TaNbSbO7F (Amm2) / r2SCAN / volume: 12.0 Å³ per atom
K2HfH6 (P-62m) / HSE06 / volume: 12.6 Å³ per atom
Cs2K2SnGeF12 (C2) / HSE06 / volume: 22.5 Å³ per atom
MgCdHg4Zn2Te8 (Cm) / PBEsol / volume: 32.7 Å³ per atom
LaYBiTe (R3m) / PBEsol / volume: 31.5 Å³ per atom
SrTeF6 (C2/m) / r2SCAN / volume: 22.6 Å³ per atom
Cd3Hg2Te5 (Imm2) / Stillinger-Weber (force field) / volume: 33.9 Å³ per atom
V4MoMn5 (P4/mmm) / SevenNet-l3i5 (machine-learned potential) / volume: 12.1 Å³ per atom
LaRhCuZn (R3m) / r2SCAN / volume: 19.6 Å³ per atom
Y7ScO12 (Pm) / PBEsol / volume: 12.3 Å³ per atom
Sb2Te2O7 (C2/m) / PBEsol / volume: 15.6 Å³ per atom
Y3Ga2SnGe (Cm) / r2SCAN / volume: 23.4 Å³ per atom
ScMn2C2 (Fddd) / PBEsol / volume: 10.4 Å³ per atom
fcc YH2 / r2SCAN / volume: 11.7 Å³ per atom; vs experimental value: volume = 12.02 Å³/atom (diffraction)
Hf2Si (I4/mcm) / PBEsol / volume: 18.2 Å³ per atom
Mg2Ir2Al (Immm) / r2SCAN / volume: 16.8 Å³ per atom